Computed values

Crystal; Symmetry; Functional; Result; experiment
CaCdO₂; P6₃mc; r2SCANh; "calculated direct band gap 3.19 eV; density 5.74 g/cc; energy above the convex hull of competing phases 80 meV/atom"; Cd0.5Ca0.5O (alloy, Fm-3m): optical gap = 2.83 eV
CsCoO2; P-1; r2SCAN+U; net magnetic moment μ 0.0 μ_B/atom; -
Fe2P-type barium dichloride; -; HSE06 hybrid DFT; calculated direct band gap 5.84 eV; -
caesium hexafluorobismuthate (CsBiF₆); Fm3̄m; r2SCAN meta-GGA; "density 3.04 g/cc; energy above the convex hull of competing phases 38 meV/atom; cohesive energy Ec 3.40 eV per atom"; -